Compound  Space group  Case  Theory  Remark  Result  observed
SrRuZnH6  R3m, no. 160  -  PBE0  -  calculated electronic band gap 4.27 eV  -
hexagonal Al4SiC4  -  under uniaxial strain of +1% in the [1-100] direction  MS2  -  average volume per atom 11.3 Å^3/atom  unstrained Al4SiC4 (P63mc): volume = 11.20 Å³/atom (298 K, diffraction)
ordered HfSi0.5Ge0.5  Pmn21, no. 31  -  r2SCAN  -  mean nearest-neighbour (NN) distance of silicon for a coordination number of 9 2.720 Å  -
ZnSn2C3N6  C2/m, no. 12  at a pressure of 16 GPa  r2SCAN  -  lowest ω_opt(Γ) (< 0 if imaginary) -206.3 1/cm  -
InAl2AsSb2  P3m1, no. 156  -  BEEF-vdW  -  formation energy from the elements -0.16 eV atom⁻¹  -
InAl2P3  Imm2  +1.2% biaxial strain in the (001) plane  SevenNet-0 (machine-learned potential)  -  strain energy 2.142 meV atom⁻¹; average in-plane stress (σ_xx + σ_yy)/2 (tensile > 0) 1.272 GPa  -
Pd2Ag3  C2/m  -  r2SCAN  -  formation energy from the elements -0.08 eV atom⁻¹  -
Zr5Zn  P-62m, no. 189  -  r2SCAN  -  lattice parameter along the a axis 5.450 Å; unit-cell parameter c 5.095 Å; calculated density 6.608 g/cm^3; average nearest-neighbor distance ⟨d_NN⟩ 3.054 Å  -
MgCa2F6  P-31m  -1.5% uniaxial strain along [0001]  PBEsol  -  lowest ω_opt(Γ) (< 0 if imaginary) -69.33 1/cm; direction-averaged optical dielectric constant 2.191; isotropically averaged refractive index n(λ → ∞) 1.480; optical birefringence (extraordinary minus ordinary) -0.047  -
Al3NbO7  Cmcm, no. 63  -  PBEsol  -  lowest ω_opt(Γ) (< 0 if imaginary) -151.8 1/cm  -
CaSnO3  R-3  -  r2SCAN  -  static k value 10.1  CaSnO3 (Pnma): static permittivity = 14 (ceramic)
SrAl2P2  R-3m, no. 166  -  PBEsol+D3(BJ)  without LO-TO splitting  highest optical phonon frequency at Γ 448 1/cm  -
Lu2Ti2O7  C2/m  +3% uniaxial strain along [001], other dimensions held  PBEsol  -  strain energy 7.426 meV atom⁻¹; stress along the uniaxial loading direction (positive for tension) 5.606 GPa  -
BaCuSn3  I4mm  -  r2SCAN  -  DOS near E_F (about ±0.2 eV) 0.242 states/eV per atom  -
Fe2Co3Ni  P4mm, no. 99  -  r2SCAN+rVV10  -  DOS near E_F (about ±0.2 eV) 0.631 states/eV per atom; spin polarization near the Fermi level -56.79 %; largest on-site spin moment 2.852 Bohr magnetons  -
Os2O5  C2/m, no. 12  -  PBEsol  -  lowest ω_opt(Γ) (< 0 if imaginary) 134.8 1/cm  -
Fe3Cu  P63/mmc  -  LDA  -  calculated electronic band gap 0.00 eV  -
ordered PbS0.2Se0.8  R3m, no. 160  -  HSE06  -  conduction-band effective mass 0.40 mₑ  -
Sr2CAs2BrI  Cm, no. 8  -  evGW@r2SCAN  -  calculated electronic band gap 2.78 eV  -
SrAlSiN3  P21  -  PBEsol  -  direction-averaged optical dielectric constant 4.975; isotropically averaged refractive index n(λ → ∞) 2.231  -
RhPt2Sn2  P-3m1, no. 164  lattice fixed to that of RhPt2Ga2  r2SCAN+SOC  -  DOS near E_F (about ±0.2 eV) 0.569 states/eV per atom  -
rock-salt strontium oxide  Fm-3m, no. 225  [111] axis strained by -2.4%, remaining dimensions unchanged  rev-vdW-DF2  -  strain energy 5.180 meV atom⁻¹; stress along the uniaxial loading direction (positive for tension) -3.954 GPa  -
CaPtSiGe2  I4mm, no. 107  -  PBEsol  without LO-TO splitting  highest optical phonon frequency at Γ 380 1/cm  -
Sc2SbS  R-3m  -  PET-OMat-S (machine-learned potential)  -  bulk modulus B 75 GPa  -
BaTiAsPS8  P3, no. 143  -  HSE06  -  formation energy from the elements -0.81 eV atom⁻¹  -
MgScGe2  P4/mmm, no. 123  -  r2SCAN+D3(BJ)-ATM  -  calculated electronic band gap 0.00 eV  -
ordered Mg0.5Cd0.5SnAs2  I-4, no. 82  -  SevenNet-l3i5 (machine-learned potential)  -  formation energy from the elements -0.23 eV atom⁻¹  -
La2CuGe  Fm-3m, no. 225  -  HSE06  -  lowest ω_opt(Γ) (< 0 if imaginary) 68.99 1/cm  -
CaMg5Se6  Cm, no. 8  -  MACE-MPA-0 (machine-learned potential)  -  average volume per atom 28.4 Å^3/atom  -
NdNiSi3  I4mm, no. 107  -  PBEsol+SOC  -  total magnetic moment per atom 0.64 μB per atom  -
Sn3S5Se  P31m, no. 157  (0001) biaxial strain, ε = -1.5%  rVV10  -  calculated smallest direct gap 1.266 eV  -
CaMgAl4  F-43m, no. 216  -  HSE06  doubtful: it includes the strain energy of another functional's geometry  formation energy from the elements -0.15 eV atom⁻¹  -